Computed values

Q: What does revPBE+D3 give for rocksalt BaO (Fm3̄m)?
A: The formation energy is -2.60 eV per atom.
In the lab, it shows a formation enthalpy of -133.4 kcal/mol (heat of oxidation per mole of metal).

Task: estimate the PBE0 result for rocksalt CaS.
Answer: highest Γ-point phonon frequency including LO-TO splitting 351 cm^-1 and ν_LO(Γ) 351 cm^-1
Measurements on it find a zone-centre LO phonon of 342 cm⁻¹.

Task: estimate the HSEsol result for ilmenite-type MnTiO₃.
Answer: calculated smallest valence-to-conduction band separation at the same k-point 3.61 eV

Task: estimate the vdW-DF3-opt2 result for face-centered cubic Pt.
Answer: C33 326 GPa, C44 64.1 GPa and C66 64.1 GPa
Measurements on it find a C44 of 76.5 GPa (fcc).

Task: estimate the r2SCAN+rVV10 result for tetragonal Na3SbS4 (P-421c).
Answer: a-axis length 7.068 Å and lattice parameter c 7.271 Å
In the lab, it shows a = 7.145, c = 7.277 Å (tetragonal).

Task: estimate the HSEsol result for Ta4AlC3 (P63/mmc) (remark: without LO-TO splitting).
Answer: highest phonon wavenumber at q = 0 (without LO–TO splitting) 746 cm^-1
As measured, it has a highest zone-centre phonon of 685 cm⁻¹ (α, highest Raman-active mode, E1g, Raman spectroscopy).

Q: What does r2SCANh give for CdCl2-type NiI₂ (R3̄m)?
A: The a-axis length is 3.965 Å and the lattice parameter c is 20.804 Å.
Experiment gives it a = 3.892 Å (CdCl2 type).

Q: What does vdW-DF2 give for tetragonal HgIn₂Te₄ (I4̄2m)?
A: The a-axis length is 6.514 Å and the lattice parameter c is 13.321 Å.
Experimentally, it has a = 6.186, c = 12.37 Å (defect stannite).

Task: estimate the BLYP result for α-SrTa₂O₆.
Answer: calculated bandgap energy 3.26 eV
As measured, it has a band gap of 4.4 eV (orthorhombic).

Task: estimate the vdW-DF2 result for Rb3Nb2AsSe11 (Cc).
Answer: calculated smallest valence-to-conduction band separation at the same k-point 1.15 eV

Task: estimate the rev-vdW-DF2 result for wurtzite GaN (P6₃mc) (remark: without LO-TO splitting).
Answer: highest phonon wavenumber at q = 0 (without LO–TO splitting) 665 cm^-1
When GaN (P63mc) is measured, the highest zone-centre phonon is 692 cm⁻¹ (300 K, inelastic x-ray scattering).

Task: estimate the r2SCAN, harmonic result for scheelite SrWO₄ (I4₁/a) (remark: without LO-TO splitting).
Answer: highest phonon wavenumber at q = 0 (without LO–TO splitting) 933 cm^-1
When it is measured, the highest zone-centre phonon is 921 cm⁻¹ (room-temperature Raman scattering).

Q: What does PBE0 give for ThSi2-type BaGe2 (I41/amd)?
A: The calculated bandgap energy is 0.00 eV.
Measurements on BaGe2 (orthorhombic, Pnma) find a band gap of 1.0 eV.

Task: estimate the LAK result for AlB2-type VB2 (P6/mmm).
Answer: incompressibility 297 GPa
Experiment gives it a bulk modulus of 322 GPa.

Q: What does PET-OMAD, Reuss's bound at 300 K, on a structure that the potential relaxed and DFT didn't give for nickelphosphide (Ni₃P)?
A: The incompressibility is 209 GPa.
In the lab, it shows a bulk modulus of 195 GPa (schreibersite, 298 K, isothermal, third-order Birch-Murnaghan fit, powder and single-crystal data, synchrotron XRD compression).

Task: estimate the DFT (PBEsol) result for monoclinic Ba₂B₆O₉(OH)₄ (P2₁).
Answer: V/N 9.8 Å³/atom
As measured, it has a volume of 9.86 Å³/atom (296 K, diffraction).

Q: What does BEEF-vdW give for orthorhombic CdSb (Pbca)?
A: The incompressibility is 34 GPa.

Task: estimate the PBEsol-1/2 result for cubic BeTe (F4̄3m) (r²SCAN-relaxed geometry).
Answer: calculated smallest valence-to-conduction band separation at the same k-point 4.71 eV
In the lab, it shows a smallest direct gap of 4.1 eV (zinc blende, 300 K, optical reflection).

Q: What does HSE06 hybrid DFT give for rocksalt RbCl (Fm3̄m)?
A: The calculated smallest valence-to-conduction band separation at the same k-point is 6.18 eV.
In experiments on RbCl (Fm-3m), the band gap is 8.2 eV (NaCl type).

Q: What does PBE+D3 give for CTGS (Ca₃Ga₃TaSi₂O₁₄)?
A: The formation energy is -2.71 eV per atom.

Task: estimate the PBE+D3 result for orthorhombic LaPt (Cmcm).
Answer: V/N 24.6 Å³/atom

Q: What does HSE06+D3 give for Ba3Sr2Ti5O15 (C2/m)?
A: The calculated smallest valence-to-conduction band separation at the same k-point is 3.49 eV.
Experiment gives Ba0.6Sr0.4TiO3 (alloy, Pm-3m) a smallest direct gap of 3.55 eV (film, optical transmission).

Task: estimate the PET-MAD (a learned potential that was trained on r2SCAN), at its own relaxed structure and not DFT's result for wurtzite CdS.
Answer: formation energy -0.80 eV per atom
In the lab, it shows a formation enthalpy of -0.839 eV/atom (greenockite, 298.15 K).

Task: estimate the PBEsol, harmonic, on the crystal relaxed again in that result for tetragonal RuO₂ (P4₂/mnm) (remark: without LO-TO splitting).
Answer: highest phonon wavenumber at q = 0 (without LO–TO splitting) 715 cm^-1
In the lab, RuO2 (P42/mnm) shows a highest zone-centre phonon of 716 cm⁻¹ (rutile, single crystal, B2g, highest of Raman-active modes only, Raman scattering).